Simulation summary

As measured, MgSiN2 (Pna21) has a = 5.282, b = 6.459, c = 4.986 Å (293 K, powder XRD, on the paper's own axes) and a density of 3.12 g/cm³ (X-ray density, X-ray powder diffraction).
Q: What does DFT (PBE) give for orthorhombic MgSiN₂ [Pna2₁]?
A: The unit-cell edge length a is 5.309 Å, the b is 6.495 Å, the lattice parameter c is 5.027 Å, the calculated density is 3.081 g/cm^3 and the mean NN distance is 1.836 Å.

As measured, Ru (hcp, P63/mmc) has a bulk modulus of 320.8 GPa.
Q: What does r2SCAN meta-GGA give for fcc Ru?
A: The compression modulus is 334 GPa.